We ran PW91 on beta-V2N in P-31m (remark: doubtful: it includes the strain energy of another functional's geometry) and found that its energy of formation is -0.99 eV/atom. In the lab, it shows a formation enthalpy of -0.9138 eV/atom (298 K).
When IrPtNi2Si4 in Pm (+2.4% biaxial strain in the (100) plane, other dimensions held) is calculated with GGA-PBEsol, the mean distance to the nearest neighbour is 2.367 Å, the shortest distance from Ni to its first shell of neighbours is 2.313 Å and the longest distance from Ni to its first shell of neighbours is 2.962 Å.
We ran HSE06 hybrid DFT on MgCr₂O₄ in I4₁/amd (+3% (001) biaxial strain) and found that its theoretical smallest direct gap is 4.404 eV and its largest spin moment on one atom is 2.867 μB. As measured, MgCr2O4 (Fd-3m) has a band gap of 2.98 eV (nanostructure). As measured, unstrained MgCr2O4 (I41/amd) has an ordered moment of 1.63 μB (for Cr, neutron powder diffraction).
When Al₄TeSeS₂ in Fmm2 is calculated with GGA-PBE, the density of states within about 0.2 eV of the Fermi level is 0.095 states/eV per atom.
We ran MACE-MPA-0 (machine-learned potential) on B2NP in P3m1 and found that its volume is 9.1 Å³/atom.
When Fe₂Co₂Pd₃Ni in P2/m (-0.8% (001) biaxial strain) is calculated with WC, the density of states within about 0.2 eV of the Fermi level is 0.896 states/eV per atom, the spin polarisation near the Fermi level is -68.58 % and the largest spin moment on one atom is 2.948 μB.
We ran PBE+D3(BJ) on ordered WS₁.₅Te₀.₅ in P6̄m2 (P3m1-ordered, unlike-pair fraction 15%) and found that its energy relative to the P3m1 order with 20% unlike pairs is 5.073 meV/atom.
We ran optB88-vdW on sulvanite-type Cu₃TaSe₄ and found that its volume is 23.3 Å³/atom.
When alpha-CuInSe₂ is calculated with PBE+D3, the volume is 24.4 Å³/atom. Measurements on it find a volume of 24.30 Å³/atom (293 K, diffraction).
When Al2B2N3Sb in Amm2 is calculated with GGA-PBE, the volume is 14.5 Å³/atom.
We ran GGA-PBEsol on AlBN₂ in P3m1 (-2% (0001) biaxial strain) and found that its strain normal to the (0001) plane is 0.590 %.
When LaBiIn₂O₆ in R32 is calculated with GGA-PBEsol, the density is 8.070 g/cm³, the mean distance to the nearest neighbour is 2.178 Å, the lattice constant a is 5.868 Å, the lattice constant c is 13.94 Å and the mean distance from the In site to its 6 nearest neighbours is 2.149 Å.
When filled skutterudite CeOs₄P₁₂ is calculated with DFT-LDA, the volume is 15.1 Å³/atom.
When RuCoNiAl₃ in P4mm (fixed RuIrNiAl₃ cell) is calculated with GGA-PBE, the density of states within about 0.2 eV of the Fermi level is 0.430 states/eV per atom, the spin polarisation near the Fermi level is 8.79 %, the largest spin moment on one atom is 0.182 μB, the Drude plasma energy (mean over directions) is 3.942 eV, the Drude plasma energy (in the basal plane) is 4.252 eV and the Drude plasma energy (along c) is 3.236 eV.
We ran PET-OMat-S (machine-learned potential) on CaMn₂Sb₂ in P3̄m1 (remark: without LO-TO splitting) and found that its top optical phonon is 181 cm-1.
When GaAlBN₃ in P6₃mc is calculated with optB88-vdW (remark: doubtful: it includes the strain energy of another functional's geometry), the energy of formation is -0.50 eV/atom.
We ran GGA-PBEsol on AlN in P63/mmc (remark: doubtful: it includes the strain energy of another functional's geometry) and found that its energy relative to the wurtzite structure is 270.7 meV/atom.
When L12 Ag3Au in Pm-3m is calculated with GGA-PBEsol, the density is 12.94 g/cm³, the mean distance to the nearest neighbour is 2.869 Å, the lattice constant a is 4.058 Å and the mean distance from the Ag site to its 12 nearest neighbours is 2.869 Å.
When Pd6GeSi2 in P-6 (+1% uniaxial strain along [0001]) is calculated with r2SCAN meta-GGA, the lattice constant a is 6.530 Å, the lattice constant c is 3.535 Å, the density is 9.761 g/cm³, the mean distance to the nearest neighbour is 2.482 Å, the shortest distance from Pd to its first shell of neighbours is 2.431 Å and the longest distance from Pd to its first shell of neighbours is 2.938 Å.
We ran GGA-PBE on Mg₂PI in P3m1 and found that its elastic constant C33 is 89.61 GPa, its elastic constant C44 is 7.37 GPa and its Poisson's ratio (Hill average) is 0.315.
We ran GGA-PBE on a 2D sheet of IrAsI (+3% in-plane biaxial strain) and found that its theoretical band gap is 0.00 eV.
When SnSi₅C₆ in C2 (20 GPa) is calculated with GGA-PBEsol, the volume is 10.3 Å³/atom.
When ScTiO₃ in R3m is calculated with LAK (remark: doubtful: it includes the strain energy of another functional's geometry), the energy of formation is -3.13 eV/atom.
We ran GGA-PBEsol on NaOH in R3m (shear strain of +2.25% between the [0001] and [112̄0] directions) (remark: doubtful) and found that its hole mass (harmonic mean over directions) is 1.489 m_e.